First-principles data

compound  symmetry  system  experiment  theory  remark  theoretical E_g [eV]
SrMnIn3  Pm-3m  +2% uniaxial strain along [001], other dimensions held  -  PBEsol+DMFT  -  0.0
trigonal Mn3Fe2Pt  P3m1  -  -  hybrid DFT (HSE06)  not the ground state  0.0
tetragonal Cr2B  -  uniaxially strained by +2% along [001]  unstrained Cr2B (tetragonal, I4/mcm): band gap 0 eV (metallic, no gap)  hybrid DFT (HSE06)  -  0.0
rhombohedral Pb3Cd2S5  R3m  -  -  LAK  -  1.7
monoclinic Na2ScBiSe2S2  P2/m  (001) biaxial strain, ε_∥ = +1.5%, ε_⊥ = 0  -  LC-ωPBE  -  6.7
tetragonal MgSc2Se4  I-4  -  MgSc2Se4 (Fd-3m): optical gap 2.3 eV (a weak edge, below a stronger one near 2.8 eV, at 295 K, from a Tauc plot of absorption, on a powder)  PBEsol0  -  3.6
monoclinic SnGeSSe  Pm  -  -  evGW@r2SCAN  -  0.7
orthorhombic SnBrI  Pnma  (001) biaxial strain, ε_∥ = +1.5%, ε_⊥ = 0  -  DD-PBE0  -  3.2
orthorhombic Sn2N2BrI  Pmm2  -  -  B1WC  -  1.5
orthorhombic Si2C3  Imma  (010) in-plane biaxial strain of +2.4%  -  rVV10  -  0.0
C14H20AuF12N2O2  P2/c  -  -  HSE06+D3(BJ)  doubtful: the cells may be in different spin or electronic states, so their differences needn't come from the stated change  0.0
rhombohedral Ba3ZnSe4  R-3c  uniaxially strained by +1.6% along [0001]  -  GW (G₀W₀@HSE06)  -  3.1
orthorhombic MoRu3Ni2  Amm2  -  -  hybrid DFT (HSE06)  -  0.0
Hf4ZrSnN8  Amm2  -1.2% uniaxial strain along [010]  -  hybrid DFT (HSE06)  -  0.9
tetragonal HfRh4In2Si  P4/mmm  (001) in-plane biaxial strain of +2%  -  DFT (PBEsol)  -  0.0
tetragonal Rb2AuBr7  I4/mmm  -  -  evGW0@PBEsol  -  3.0
monoclinic Ba2Bi2O5  P2_1/c  uniaxially strained by +1.5% along [010]  -  r2SCANh  -  2.9
orthorhombic In3S4  Cmmm  uniaxially strained by -1% along [010]  -  DFT (PBEsol)  -  0.0
tetragonal AgMn2GaSe4  I-42m  using the AgZn2GaSe4 cell parameters  -  hybrid DFT (HSE06)  -  1.7
CdSbSe2Cl  C2/m  -  -  r2SCAN+D3(BJ)-ATM  -  1.5
TiTaCu5Pt  Pmm2  -2.4% biaxial strain in the (001) plane  -  hybrid DFT (HSE06)  -  0.0
TaPt2S2Se4  P3m1  +2% uniaxial strain along [11-20]  -  HSE06+D3(BJ)  -  0.0
monoclinic Ta2Ru2SiGe  Pm  -  -  hybrid DFT (HSE06)  -  0.0
orthorhombic Mg2AlSbN4  Pmn2_1  -  -  DD-PBE0  -  3.4
tetragonal TiNbSi2As2  P4mm  -  -  revTPSS  -  0.0
cubic HfWMn4  F-43m  -  -  r2SCAN-L  -  0.0
monoclinic Cu2In2S3Te  C2  under an applied pressure of 4 GPa  -  TASK  -  1.1
rhombohedral HNiOF  R3m  up-up-down-down magnetic structure  -  sX-LDA  -  5.9
tetragonal Ca4Zn2N2BiSb  P4/mmm  [001], [110] shear strain component = +3%  -  DFT (PBEsol)  -  0.0
rhombohedral TiSn3S6Se2  R-3m  -  -  DFT (PBEsol)  -  0.2
orthorhombic TiNiSi3  Cmmm  using the ZrNiSi3 cell parameters  -  BEEF-vdW  -  0.0
α-Bi2SeO5  Aem2  +1.8% shear strain between [001] and [100]  -  r2SCAN+D3(BJ)  -  3.4